We ran DFT (r2SCAN) on Ta2Nb2CN (P3m1) (+2% biaxial strain in the (0001) plane) and found that its density of states within about 0.2 eV of the Fermi level is 0.385 states/eV per atom, its energy relative to the unstrained cell is 15.44 meV/atom and its mean in-plane stress, positive in tension is 8.743 GPa. We ran DFT (r2SCAN) on TiHf2 (Cmmm) and found that its density of states within about 0.2 eV of the Fermi level is 1.803 states/eV per atom. When BaZnTe2O7 (Ama2) (-3% biaxial strain in the (001) plane) is calculated with optB88-vdW, the calculated smallest direct gap is 2.199 eV. When ordered Zr0.25Ti0.75Si (Cm) is calculated with MACE-MPA-0 (machine-learned potential) (remark: without LO-TO splitting), the highest zone-center phonon frequency is 420 cm-1. As measured, CoMg (Fd-3m) has a volume of 15.57 Å³/atom (diffraction). We ran MACE-MPA-0 (machine-learned potential) on CoMg (Pm-3m) and found that its volume is 14.2 Å³/atom. We ran SCAN on ordered Mg0.8Zn0.2O (R-3m) (at 12 GPa) and found that its calculated band gap is 4.62 eV. We ran PET-OMAD-S (machine-learned potential) on TiCuRhGa (F-43m) and found that its bulk modulus is 168 GPa. We ran WC on TiNb2AlC2 (P3m1) (remark: doubtful: it includes the strain energy of another functional's geometry) and found that its formation energy is -0.72 eV/atom. We ran hybrid DFT (HSE06) on LaNi2Ge (R-3m) (remark: doubtful: the average over energy may be far from the value at the Fermi level itself, and can even change the other way) and found that its density of states within about 0.2 eV of the Fermi level is 0.490 states/eV per atom. In the lab, GeO2 (rutile, P42/mnm) shows a band gap of 4.68 eV (10 K, optical absorption). When β-cristobalite-type germania (I-42d) is calculated with hybrid DFT (HSE06), the calculated smallest direct gap is 6.009 eV. We ran PBEsol+DMFT on HfMoS3Te (P3m1) (+0.8% biaxial strain in the (0001) plane) and found that its largest lasting moment of a d shell in the paramagnet is 0.000 μB, its largest instantaneous moment of a d shell is 1.786 μB and its mass enhancement of the quasiparticles is 1.020. When Ta3InB (Pm-3m) is calculated with WC, the density of states within about 0.2 eV of the Fermi level is 1.053 states/eV per atom.